Simulation summary

When ordered In0.5Ga0.5P0.5Sb0.5 [No. 8] is calculated with WC, the volume is 27 Å³/atom.

When InSb (F-43m) is measured, the volume is 34.12 Å³/atom (diffraction). When zinc-blende InSb [F-43m] is calculated with DFT-PBEsol, the volume is 35 Å³/atom.

When PbGe [No. 216] is calculated with DFT-PBE, the volume is 33 Å³/atom.

When TiSi2 (Fddd) is measured, the volume is 14.14 Å³/atom (diffraction). We ran MACE-MPA-0 (machine-learned potential) on TiSi2 [Immm] and found that its volume is 14 Å³/atom.

We ran WC on GaCs3Cl6 [No. 225] and found that its volume is 33 Å³/atom.

When Ga2InP3 [No. 8] is calculated with DFT (LDA), the volume is 22 Å³/atom.

We ran DFT-PBEsol on W7Ti [No. 65] and found that its volume is 16 Å³/atom.

We ran DFT-PBEsol on Na3LiF4 [Pm-3m] and found that its volume is 12 Å³/atom.

Experimentally, SiO2 (P41212) has a volume of 14.11 Å³/atom (10 K, diffraction). We ran Tersoff (force field) on alpha-cristobalite SiO2 [No. 92] and found that its volume is 15 Å³/atom.

When ordered In0.75Ga0.25Se [No. 6] is calculated with optB88-vdW, the volume is 30 Å³/atom.

When MgAl4 [R-3m] is calculated with PET-MAD-S 1.6 (machine-learned potential), the volume is 17 Å³/atom.

We ran MACE-MPA-0 (machine-learned potential) on Cu3AgO2 [R-3m] and found that its volume is 15 Å³/atom.

When Sn8PdPt [No. 21] is calculated with PET-OMat-S (machine-learned potential), the volume is 25 Å³/atom.

When ordered PbSe0.5S0.5 [No. 123] is calculated with PET-OMAD-S (machine-learned potential), the volume is 27 Å³/atom.

Experimentally, In2Si2O7 (C2/m) has a volume of 11.89 Å³/atom (300 K, diffraction). When thortveitite-type In2Si2O7 is calculated with MACE-MPA-0 (machine-learned potential), the volume is 12 Å³/atom.

When ordered Cd0.5Hg0.5S0.5Te0.5 [No. 160] is calculated with DFT-PBEsol, the volume is 30 Å³/atom.